Zr3HfS8 [P-4m2] / DFT (PBEsol) / ρ: 4.920 g/cm^3 / average nearest-neighbor distance: 2.531 Å / lattice constant a: 4.357 Å / unit cell dimension c: 12.60 Å / ⟨d⟩ from the S site to its 2 NNs: 2.531 Å
Pb2FeCoO6 [Fm-3m] / DFT-LDA / ρ: 9.791 g/cm^3 / average nearest-neighbor distance: 2.033 Å / lattice constant a: 7.513 Å / ⟨d⟩ from the Pb site to its 12 NNs: 2.656 Å
Pb$_{3}$Mg$_{3}$Sb$_{2}$WO$_{14}$ [P321, trigonal] / DFT (PBE) / ρ: 6.102 g/cm^3 / average nearest-neighbor distance: 1.975 Å / lattice constant a: 8.917 Å / unit cell dimension c: 5.319 Å / ⟨d⟩ from the Mg site to its 4 NNs: 1.986 Å
TiSiP$_{2}$O [Cc, monoclinic] / DFT (PBEsol) / ρ: 2.814 g/cm^3 / average nearest-neighbor distance: 1.923 Å / lattice constant a: 10.72 Å / cell parameter along the b axis: 6.460 Å / unit cell dimension c: 5.246 Å / conventional-cell β: 90.30 deg
SrMgO$_{2}$ [Pnma, orthorhombic] / DFT (PBEsol) / ρ: 4.552 g/cm^3 / average nearest-neighbor distance: 2.160 Å / lattice constant a: 5.690 Å / cell parameter along the b axis: 3.404 Å / unit cell dimension c: 10.84 Å / ⟨d⟩ from the Mg site to its 4 NNs: 2.072 Å
hexagonal diamond Si / DFT (PBEsol) / ρ: 2.319 g/cm^3 / average nearest-neighbor distance: 2.351 Å / lattice constant a: 3.830 Å / unit cell dimension c: 6.332 Å / ⟨d⟩ from the Si site to its 4 NNs: 2.355 Å; vs experiment: a = 3.8, c = 6.28 Å (Si(IV), hexagonal hP4, 293 K, metastable phase); Si (diamond, Fd-3m): density = 2.34 g/cm³ (theoretical (fully dense))
ordered HgS$_{0.5}$Se$_{0.5}$ [P3m1, trigonal] / DFT (PBEsol) / ρ: 7.829 g/cm^3 / average nearest-neighbor distance: 2.591 Å / lattice constant a: 4.247 Å / unit cell dimension c: 20.86 Å / ⟨d⟩ from the Hg site to its 4 NNs: 2.604 Å
LuAuGe [P6$_{3}$mc, hexagonal] / DFT (PBEsol) / ρ: 12.64 g/cm^3 / average nearest-neighbor distance: 2.707 Å / lattice constant a: 4.382 Å / unit cell dimension c: 7.026 Å / ⟨d⟩ from the Lu site to its 14 NNs: 3.151 Å; vs experiment: a = 4.378, c = 7.114 Å (X-ray diffraction)
ordered AlP$_{0.6}$Sb$_{0.4}$ [R3m, rhombohedral] / DFT (PBE) / ρ: 3.217 g/cm^3 / average nearest-neighbor distance: 2.444 Å / lattice constant a: 4.090 Å / unit cell dimension c: 50.38 Å / ⟨d⟩ from the Sb site to its 4 NNs: 2.616 Å
InAuSb2 [R3m] / DFT-LDA / ρ: 7.541 g/cm^3 / average nearest-neighbor distance: 2.676 Å / lattice constant a: 4.421 Å / unit cell dimension c: 21.68 Å / ⟨d⟩ from the Au site to its 4 NNs: 2.647 Å
ZrVC$_{2}$ [R$\bar{3}$m, rhombohedral] / DFT (PBE) / ρ: 6.306 g/cm^3 / average nearest-neighbor distance: 2.184 Å / lattice constant a: 3.144 Å / unit cell dimension c: 15.34 Å / ⟨d⟩ from the V site to its 6 NNs: 2.145 Å
AuAg$_{3}$ [P6$_{3}$/mmc, hexagonal] / DFT (PBEsol) / ρ: 12.91 g/cm^3 / average nearest-neighbor distance: 2.863 Å / lattice constant a: 5.728 Å / unit cell dimension c: 4.714 Å / shortest interatomic distance involving Au: 2.864 Å